Calculated properties

At the r²SCAN+SOC level, Ca3La3AlGa2Si3 in C2 shows a calculated bandgap of 0.0 eV. According to PBEsol, BiCa2Br in R-3m (constrained to the Ca2BiI lattice) has a calculated bandgap of 0.5 eV. According to HSE06, Pd2PtSc in P4/mmm (pressurized to 5 GPa) has a calculated bandgap of 0.0 eV. At the B1WC level, Na4SSe in P4/mmm shows a calculated bandgap of 3.2 eV. At the HSE06 level, Ba2N in P4/nmm (constrained to the Ba2O lattice) shows a calculated bandgap of 0.0 eV. In experiments on unstrained Ba2N (R-3m), the band gap is 0 eV (metallic, no gap). At the WC level, Sn2AsSe in R-3m shows a calculated bandgap of 0.0 eV. According to optB88-vdW, Bi3GaIn2 in Cm has a calculated bandgap of 0.0 eV. At the HSE06 level, Ta3Ir5 in Amm2 (at 12 GPa) shows a calculated bandgap of 0.0 eV. According to CAM-B3LYP, ScTlGeF6 in P312 has a calculated bandgap of 8.5 eV. At the HSE06 level, Cs3SO4H in P-43m (constrained to the Cs3SO4F lattice) shows a calculated bandgap of 3.8 eV. At the GW (G0W0 from PBEsol) level, MgCN2 in P63/mmc shows a calculated bandgap of 6.1 eV. At the HSE06 level, BaNa4P2 in R-3m (constrained to the Na4BaAs2 lattice) shows a calculated bandgap of 1.3 eV.